According to GW (G0W0 from PBE), wurtzite AlSb (P6₃mc, No. 186) has a calculated E_g of 1.52 eV. As measured, AlSb (sphalerite, F-43m) has a band gap of 1.6 eV (298 K).
At the GW (G0W0 from PBE) level, InAl3O6 (R3) shows a calculated E_g of 5.57 eV.
At the PBEsol level, Pb2FeNbO6 (P4/mmm) (-0.8% biaxial strain in the (001) plane) shows a calculated E_g of 0.00 eV. In experiments on unstrained PbFe0.5Nb0.5O3 (perovskite, Cm), the band gap is 2.67 eV (ceramic).
According to mBJ, wurtzite CdS (P63mc) has a calculated E_g of 2.76 eV. As measured, CdS (P63mc) has a band gap of 2.42 eV (wurtzite, at Γ).